Calculated properties

We ran HSE on monoclinic AlBi₂Ca₂BO₈ in Cm and found that its calculated Eg is 4.2 eV.
When Sr3BAsO3 in P63/mmc is calculated with SevenNet-l3i5 (machine-learned potential), the softest optical mode frequency at q = 0 (negative if unstable) is 56.32 cm^-1.
We ran GGA-PBEsol on Al3GaSe6 in Cm and found that its static dielectric constant ε0 is 8.
When cubic perovskite YbCsCl₃ in Pm3̄m (uniaxial [110] strain of +2.4%) is calculated with MACE-MPA-0 (machine-learned potential), the energy difference ΔE with respect to the unstrained lattice is 2.050 meV/atom and the uniaxial stress (+ tensile, − compressive) is 0.846 GPa.
We ran optPBE-vdW on tetragonal OsCeSi₃ in I4mm and found that its softest optical mode frequency at q = 0 (negative if unstable) is 103.3 cm^-1.
When tetragonal CdCaGe in P4/nmm is calculated with AM05, the calculated Eg is 0.0 eV.
When tetragonal ordered Mg₀.₂Cd₀.₈Se in I4̄m2 is calculated with BEEF-vdW, the heat of formation is -0.8 eV atom⁻¹.
We ran r²SCAN on hexagonal SnSc₄C₂Se in P6̄m2 and found that its electron-phonon resistivity at 300 K is 50 μΩ cm.
We ran PET-OMAD-S (machine-learned potential) on trigonal Ti₂CN₄ in P3̄m1 (remark: without LO-TO splitting) and found that its ω_max(Γ) is 2076 cm^-1.
Measurements on GaAlO3 (alloy, R-3c) find a band gap of 6.45 eV (film, XPS energy-loss onset). When GaAlO3 in P21/m (on the lattice of ScAlO3) is calculated with optB88-vdW, the calculated smallest valence-to-conduction band gap at the same k-point is 2.468 eV.
We ran LAK on tetragonal GaMgPt₂ in P4/mmm and found that its density of states N(E) averaged over approximately EF ± 0.2 eV is 0.258 states/eV per atom.
Measurements on ZrSiO4 (I41/a) at ambient pressure find a highest zone-centre phonon of 887 cm⁻¹ (298 K, Raman). When scheelite-type zirconium(IV) silicate (at 5 GPa) is calculated with GGA-PBEsol (remark: without LO-TO splitting), the ω_max(Γ) is 891 cm^-1.
We ran r²SCAN on trigonal Ta₃NaAg₂O₉ in P3̄m1 and found that its heat of formation is -2.4 eV atom⁻¹.
We ran PET-MAD-S 1.6 (machine-learned potential) on NaTaN2 in I-42d and found that its softest optical mode frequency at q = 0 (negative if unstable) is 132.1 cm^-1.
We ran LDA (VWN) on Pd5SnSe2 in I4/mmm and found that its calculated Eg is 0.0 eV.
We ran MACE-MPA-0 (machine-learned potential) on tetragonal ZnCoHf₄ in P4/mmm and found that its maximum zone-centre phonon frequency ω_max of the modelled cell is 166.2 cm^-1.